Calculated properties

sodium beta-alumina (NaAl₁₁O₁₇); revPBE; V/N: 11 A^3/atom; vs experiment: volume 10.53 Å³/atom (diffraction)
cobalt monoboride [Pnma, No. 62]; PET-OMat (a learned potential that was trained on PBE), at its own relaxed structure and not DFT's; V/N: 8 A^3/atom; vs experiment: volume 7.86 Å³/atom (diffraction)
LuNiSi₃ [Cmmm, No. 65]; optB86b-vdW; V/N: 16 A^3/atom
Cs₂Cd₃Te₄ [Ibam, No. 72]; r2SCAN+rVV10; V/N: 38 A^3/atom; vs experiment: volume 37.08 Å³/atom (diffraction)
YbAgGe [P-62m]; HSEsol; V/N: 21 A^3/atom; vs experiment: volume 19.81 Å³/atom (diffraction)
cubic RbBH4 [F-43m]; r2SCAN0; V/N: 14 A^3/atom
demicheleite-(Cl) (BiSCl) [Pnma]; DFT-PBE (remark: it relaxed far from the starting structure); V/N: 30 A^3/atom; vs experiment: volume 25.79 Å³/atom (diffraction)
tetragonal potassium tetrahydroborate; BEEF-vdW; V/N: 13 A^3/atom; vs experiment: volume 12.01 Å³/atom (diffraction)
hexagonal zinc sulphide; BLYP; V/N: 21 A^3/atom; vs experiment: volume 19.81 Å³/atom (diffraction)
rock-salt RbH [Fm-3m]; revPBE; V/N: 30 A^3/atom; vs experiment: volume 27.50 Å³/atom (diffraction)
cubic GeTe [Fm-3m]; HSEsol; V/N: 26 A^3/atom; vs experiment: volume 26.81 Å³/atom (diffraction)
orthorhombic osmium diboride; SCAN; V/N: 9 A^3/atom; vs experiment: volume 9.14 Å³/atom (diffraction)
Heusler Co₂TiAl; DFT-HSE06; V/N: 13 A^3/atom
Tl₆SI₄ [P4/mnc, No. 128]; HSE06+D3; V/N: 35 A^3/atom; vs experiment: volume 36.69 Å³/atom (293 K, diffraction)
epsilon-Cu₃Sn [Cmcm, No. 63]; HSE06+D3; V/N: 13 A^3/atom; vs experiment: volume 14.29 Å³/atom (293 K, diffraction)
Pt₅Se₄ [P2₁/c, No. 14]; PET-OMat (a learned potential that was trained on PBE), at its own relaxed structure and not DFT's; V/N: 19 A^3/atom; vs experiment: volume 18.35 Å³/atom (diffraction)